DFT results

| Formula | Symmetry | Case | Method | Calculated band gap [eV] | observed |
|---|---|---|---|---|---|
| RuCoNiAl3 | P4mm | -1% biaxial strain in the (110) plane | HSE03 | 0.00 | - |
| TiPdNiGa | F-43m, #216 | - | HSE06 hybrid DFT | 0.00 | - |
| Cs2HgTe2 | I4/mmm, #139 | - | HSE06 hybrid DFT | 2.43 | - |
| Zr3Pd4Sb4 | I-42m | - | SCAN | 0.86 | - |
| Sr2PtAuZn2Si4 | C222, #21 | - | HSE06 hybrid DFT | 0.00 | - |
| ordered Zn0.5Cd0.25Hg0.25S0.75Se0.25 | Pm, #6 | (001)-plane biaxial strain: +2.4%, cell clamped out of plane | GW (G0W0@HSE06) | 1.71 | - |
| SiGe7 | P3m1 | - | HISS+SOC | 0.88 | - |
| CuAl7 | Fmmm, #69 | constrained to the AgAl7 lattice | HSE06 hybrid DFT | 0.00 | - |
| LiNbO3-type ZnSnO3 | R3c | +1% biaxial strain in the (11-20) plane | BLYP | 0.80 | unstrained ZnSnO3 (R3c): band gap 3.4 eV |
| monoclinic Y2O3 | C2/m | - | DD-RSH-CAM | 7.05 | Y2O3 (cubic, Ia-3): band gap 5.6 eV |
| ordered Sr2AuAs0.5P0.5 | P2/m, #10 | constrained to the Ba4Au2AsP lattice | DFT (PBEsol) | 0.39 | - |
| PdGe | P213 | on the lattice of NiGe | HSE06 hybrid DFT | 0.00 | - |
| NaLaSeS | C2/m, #12 | - | DFT-LDA | 1.99 | - |
| Ti2TaRe3 | P3m1, #156 | - | M06-SX | 0.00 | - |
| SiHF3 | Cmc21 | at 6 GPa | HSE06+D3 | 10.20 | - |
| Cs2PbF6 | P-3m1, #164 | P = 3 GPa | PBE0 | 6.75 | - |
| 4H-SiC | P6_3mc, #186 | +4.5% shear, axes [0001] and [1-100] | RS-DDH | 2.99 | unstrained SiC (4H, P63mc): band gap 3.2 eV (300 K) |
| YSc3In2N6 | P3m1, #156 | under biaxial strain of +1.5% in the (10-10) plane | HISS | 1.98 | - |
| ordered ScSi0.75Ge0.25 | Cm, #8 | - | r2SCAN meta-GGA | 0.00 | - |
| ordered KLi2As0.5Sb0.5 | Pmm2, #25 | - | r²SCAN+SOC | 1.14 | - |
| ZnY2O4 | Fd-3m | - | DFT-LDA | 2.44 | - |
| K2ThCu2S4 | C2/m | at 6 GPa | HISS | 2.12 | K2ThCu2S4 (C2/m) at ambient pressure: band gap 2.17 eV (optical measurement) |
| CuPt-ordered In0.5Ga0.5P | R3m, #160 | under biaxial strain of +2% in the (10-10) plane | PBEsol+D3(BJ) | 0.41 | unstrained In0.5Ga0.5P (CuPt-ordered, R3m): band gap 1.85 eV (298 K, ordered alloy, smallest gap observed) |
| Ga2S3 | R-3 | - | RS-DDH | 1.20 | Ga2S3 (Cc): band gap 3.4 eV |
| Rh2NiAl3 | P4/mmm, #123 | - | HSEsol | 0.00 | - |
| InAl2NAs2 | I-4m2, #119 | - | DFT-LDA | 0.00 | - |
| SrRh2Sb2 | P3_221, #154 | - | HSE12s | 0.00 | - |
| ordered Ga0.25Al0.75Sb0.25As0.75 | R3m, #160 | uniaxially strained by -3.6% along [1-100] | DFT (PBEsol) | 0.00 | - |
| Cu2ZnSiS4 | Pmn2_1, #31 | - | r2SCAN meta-GGA | 1.79 | band gap 3.04 eV (orthorhombic, wurtzite-derived) |
| ordered Sr0.5Ca0.5RuP | Imma, #74 | - | DFT-LDA | 0.00 | - |
| hawleyite (CdS) | - | uniaxially strained by +2% along [001] | vdW-DF-cx | 0.98 | unstrained CdS (zincblende, F-43m): band gap 2.4 eV (300 K, direct) |
| ordered Ga0.25Al0.75Sb0.75As0.25 | Pmm2, #25 | - | LAK | 0.98 | - |